Simulation summary

C$_{16}$H$_{11}$BrO in #14, at 1 gigapascals by rVV10 => volume 10 Å³/atom [experiment: C16H11BrO (P21/c) at ambient pressure: volume = 10.64 Å³/atom (153 K, diffraction)]
He in #225 by rVV10 (remark: doubtful: two programs disagree under rVV10) => m$_{e}$* 1.51 mₑ
Cu2MoO4 in C2/c by DFT (r2SCAN) => formation energy from the elements -1.4 eV per atom
CuAg$_{7}$ in #123, (110)-plane biaxial strain: -1% by DFT (r2SCAN) => strain perpendicular to the (110) plane 1.296 %